DFT results

Bi4S3Te3 in C2/m, sheet, 2 layers by PBE+D3(BJ) -> ionization potential 5.09 eV
body-centered cubic Na by DFT (PBE) -> electronic DOS in a window of about ±0.4 eV centered on the Fermi energy 0.463 states/eV per atom, shear modulus (VRH average) 3.01 GPa, Hill Young's modulus E_H 8.07 GPa, elastic modulus C11 9.59 GPa, elastic modulus C12 7.92 GPa, elastic modulus C44 6.54 GPa; vs lab value: shear modulus = 1.7 GPa (295 K, acoustic), Young's modulus = 6.8 GPa (bcc), C11 = 7 GPa (bcc, single crystal, 298 K), C12 = 6.22 GPa (cubic, single crystal, 299 K), C44 = 4.3 GPa
ordered Ga₀.₇₅Al₀.₂₅Sb in Amm2 by DFT (LDA) (remark: doubtful: the gap is so narrow that the bands may be inverted) -> electron effective mass m* 0.02 m_0
ordered PbS₀.₈Se₀.₂(112̄0) surface in R3̄m, 8.6 Å film by DFT (PBE) -> ⟨d_NN⟩ 2.768 Å, film thickness measured between the outermost atomic centers 6.550 Å, minimum distance between any two atoms 2.748 Å
Mg₂CdZn₃O₆ in Cm by DFT (r2SCAN) -> a 12.01 Å, cell length b 3.303 Å, c lattice constant 7.790 Å
Ni₂In₃(0001) surface in P3̄m1, 21.1 Å film by DFT (PBE) (remark: doubtful: it includes the strain energy of another functional's geometry) -> surface energy per unit area 1.09 J/m²
fcc Co(111) surface, 16.0 Å film by DFT (PBEsol) -> electron work function 5.17 eV; vs lab value: Co (fcc, Fm-3m): work function = 5 eV
C14 ZrAl₂(101̄0) surface in P6₃/mmc, 9.1 Å film by DFT (PBEsol) -> computed band gap E_g 0.00 eV; vs lab value: bulk ZrAl2 (P63/mmc): band gap = 0 eV (a metal, no gap)
In2AlPAs2 in Cm, neutral Al interstitial, 30-atom cell by DFT (PBEsol) -> largest displacement of a host atom 0.181 Å
ordered Na₁.₅Li₀.₅SbNbO₆ in R3 by DFT (PBE) -> bulk modulus B_0 128 GPa
ordered Si₀.₁₂₅Ge₀.₈₇₅ in P4̄3m by GFN1-xTB (tight binding) -> average volume per atom 24.0 A^3/atom
ordered W₀.₅Mo₀.₅ in Pmmm, W-site Zr (next to 4 Mo and 4 W), 12.5% Zr by DFT (PBEsol) -> a 3.159 Å, cell length b 4.463 Å, c lattice constant 8.948 Å, average distance from the dopant site to its 8 nearest neighbors 2.761 Å, atomic volume change ΔΩ/Ω_0 1.512 %